KGdTe4(100) surface (P4/nbm), 6.7 Å thick layer | HSE06 hybrid DFT | EA 3.84 eV
MnAgIn2Se4 (I-42m), neutral In vacancy defect (VIn), 32-atom supercell | r2SCAN+rVV10 | DOS near EF (about ±0.4 eV) 0.137 states/eV per atom | spin polarization around the Fermi energy -23.63 % | cell spin magnetic moment 19.48 μB | highest spin moment of any atom 4.393 μB
ZrP2O6F2 (P-3m1), 2D sheet, 2L | OFR2 | ionization potential (IP) 7.76 eV
Na2HgSnSe4(100) surface (I-4), 6.7 Å thick layer | TM | EA 3.61 eV
Ti2Nb5Mo(100) surface (I4/mmm), 6.8 Å thick layer | r2SCAN meta-GGA | ⟨dNN⟩ 2.731 Å | geometric slab thickness excluding atomic radii 4.593 Å | shortest nearest-neighbor distance 2.701 Å
CaPtAl (P4/nmm) | DFT (PBEsol) | cell volume per atom 20.6 Å³ per atom; vs experiment: CaPtAl (Pnma): volume = 19.82 Å³/atom (293 K, diffraction)
Fe2Pt2PdNi2 (C2/m) | rMS-RPBEl | DOS near EF (about ±0.2 eV) 0.795 states/eV per atom | spin polarization around the Fermi energy -63.01 % | highest spin moment of any atom 3.094 μB
Te4O9 (R-3), Bi dopant on a Te site (BiTe) (6-fold site), site fraction 1/8 | DFT-LDA (remark: doubtful) | cell spin magnetic moment 0.301 μB | highest spin moment of any atom 0.014 μB
Pd7GaAs2 (I4/mmm), Pb dopant on a Ga site (PbGa), site fraction 1/5 | SevenNet-0 (machine-learned potential) | substitution energy 0.93 eV
haydeeite (MgH6Cu3O6Cl2), neutral Li at an interstitial site (Li_i), 36-atom supercell | r2SCAN meta-GGA | cell spin magnetic moment 5 μB | highest spin moment of any atom 0.683 μB
BaHfSe3 (Cmcm), (001) surface, 5.2 Å film | HISS | ionization potential (IP) 5.47 eV
Sc4ZrAg (P4/mmm) | DFT-LDA | DOS near EF (about ±0.2 eV) 1.568 states/eV per atom
V4Rh(001) surface (C2/m), 7.9 Å thick layer | HSE06 hybrid DFT | calculated E_gap 0.00 eV
Heusler FeCo2Ga, Re dopant on a Ga site (ReGa), site fraction 1/8 | r2SCAN meta-GGA | a 5.700 Å | average distance from the impurity site to the 8 nearest atoms 2.446 Å | volume change per atom 1.511 %
FePtCu2 (P4mm), (110) surface, 7.6 Å film | r2SCAN meta-GGA | net magnetic moment μ 0.86 μ_B/atom
LiPdH(110) surface (P4/mmm), 3.9 Å thick layer | HSE06 hybrid DFT | calculated Eg (direct) 0.347 eV